Calculated properties

antifluorite disodium telluride by SCAN => unit cell dimension a 7.241 Å [expt.: a = 7.329 Å (antifluorite)]
orthorhombic KV2O4(IO3)3 (space group No. 46) by HSE06 => unit cell dimension a 13.723 Å, unit-cell edge length b 10.465 Å, cell length c 8.224 Å [expt.: a = 14.136, b = 10.201, c = 8.064 Å (293 K, diffraction, on the paper's own axes)]
monoclinic erbium(III) chloride (space group No. 12) by HSEsol => unit cell dimension a 6.792 Å, unit-cell edge length b 11.742 Å, cell length c 6.795 Å, ∠(a, c) 108.60 deg
monoclinic Bi3O4Cl (space group No. 15) by PBE => unit cell dimension a 19.741 Å, unit-cell edge length b 5.795 Å, cell length c 5.822 Å, ∠(a, c) 107.01 deg
B2 YRh (space group No. 221) by vdW-DF-cx => unit cell dimension a 3.381 Å [expt.: a = 3.41 Å (CsCl type, 298 K)]
rock-salt silver(I) bromide by LAK => unit cell dimension a 5.939 Å [expt.: a = 5.767 Å (rock salt)]
Cu12Sb4S13 (space group I-43m) by SCAN => unit cell dimension a 10.274 Å [expt.: a = 10.327 Å (tetrahedrite, 298 K, X-ray diffraction)]
defect stannite HgIn2Te4 by SCAN => unit cell dimension a 6.233 Å, cell length c 12.718 Å [expt.: a = 6.186, c = 12.37 Å (defect stannite)]
marcasite chromium diantimonide by optB86b-vdW => unit cell dimension a 6.006 Å, unit-cell edge length b 6.863 Å, cell length c 3.291 Å [expt.: a = 6.027, b = 6.874, c = 3.272 Å (diffraction, on the paper's own axes)]
chalcopyrite silver aluminum diselenide by r²SCANh => unit cell dimension a 6.000 Å, cell length c 10.924 Å [expt.: a = 5.95, c = 10.71 Å (experiment)]
cubic Pd2ZrSn (space group No. 225) by SCAN => unit cell dimension a 6.572 Å [expt.: a = 6.561 Å (cubic MnCu2Al-type full Heusler, 300 K, powder XRD)]
alpha-Al2O3 (space group R-3c) by r²SCAN+rVV10 => unit cell dimension a 4.752 Å, cell length c 12.972 Å [expt.: a = 4.758, c = 12.991 Å (sapphire, 298 K)]